DFT results

SnPbSSe [P3m1] | DFT-LDA | calculated E_gap 0.56 eV
O₆Si₂Zr [C222] | HSE06@PBE | calculated E_gap 6.79 eV
barium tin sulfide (Ba₃SnS₅) [I4/mcm], +1% biaxial strain parallel to (001) | HSE06@PBE | calculated E_gap 2.71 eV
Mn6AuGaC2 [P4/mmm], +0.5% biaxial strain in the (100) plane | optB88-vdW | calculated E_gap 0.00 eV
S₅Se₃W₄ [Pm], ordered, space group Pm, 35% unlike pairs | PBE+D3(BJ) | calculated E_gap 0.87 eV
Ga5InN6 [P4/mmm] | DFT (PBEsol) | calculated E_gap 0.00 eV
copper thallium indium selenide (Cu₂TlInSe₄) [I4̄], -1.2% [001] uniaxial strain | DFT (PBEsol) | calculated E_gap 0.00 eV
GeSi₄ [R3m], [112̄0]–[11̄00] shear strain: +2.25% | GFN1-xTB (tight binding) (remark: doubtful: the gap is so narrow that the bands may be crossed or inverted) | calculated E_gap 0.13 eV; vs observed: Si0.8Ge0.2 (alloy, amorphous): optical gap 1.62 eV (film, hydrogenated (a-Si1-xGex:H), glow discharge)
MnP-type nickel monosilicide [Pnma], +2.4% biaxial strain parallel to (001) | rSCAN | calculated E_gap 0.00 eV; vs observed: unstrained NiSi (Pnma): band gap 0 eV (metallic, no gap)
rubidium tin oxide (Rb₂Sn₂O₃) [R3̄m], +1% biaxial strain parallel to (0001) | AM05 | calculated E_gap 1.33 eV
rock-salt tin antimonide [Fm3̄m], +3% biaxial strain parallel to (001) | WC | calculated E_gap 0.00 eV; vs observed: unstrained SnSb (alloy, R-3m): band gap 0 eV (metallic, no gap)
hafnium tantalum carbide (HfTaC₂) [R3̄m], +2.4% [11̄00] uniaxial strain | DFT (PBE) | calculated E_gap 0.00 eV
S₂SeSn₂Te [P3m1], -1% biaxial strain parallel to (0001) | RPBE+D3 | calculated E_gap 0.00 eV
Mo₃S₃Se₃Te₂W [Pm] | PBE+D3(BJ) | calculated E_gap 0.59 eV
strontium lead zirconium oxide (SrPbZr₂O₆) [Pmm2], +1.6% biaxial strain parallel to (010) | HSE06 hybrid DFT | calculated E_gap 4.72 eV
rock-salt calcium sulfide | GW (G₀W₀@PBE) | calculated E_gap 4.11 eV; vs observed: band gap 4.4 eV
Cl₃I₃Na₂Pb₂ [P4̄m2], P = 2 GPa | PBE0@PBE | calculated E_gap 2.89 eV
NbTiSiGe [Pmmm] | r2SCAN meta-GGA | calculated E_gap 0.00 eV
scandium gallium aluminum nitride (Sc₂GaAl₃N₆) [Cm] | DFT (PBEsol) | calculated E_gap 2.93 eV
barium lead zirconium oxide (BaPbZr₂O₆) [Pmm2], -3.6% [100] uniaxial strain | HSE06 hybrid DFT | calculated E_gap 4.91 eV
MnPt2Pd9 [P-3m1] | DFT (PBEsol) | calculated E_gap 0.00 eV
tantalum niobium oxide (TaNbO₅) [Pm], -0.75% [100] uniaxial strain | PBE0 | calculated E_gap 3.76 eV
tantalum niobium sulfide (TaNb₃S₈) [P2/m], +0.75% biaxial strain parallel to (001) | DFT (PBE) | calculated E_gap 0.00 eV
Ge₃Si₁₂Sn [Cm], +0.8% biaxial strain parallel to (100) | HSE06@PBE (remark: doubtful: the step to a band edge, which was taken from another method's bands, may not hold here) | calculated E_gap 0.83 eV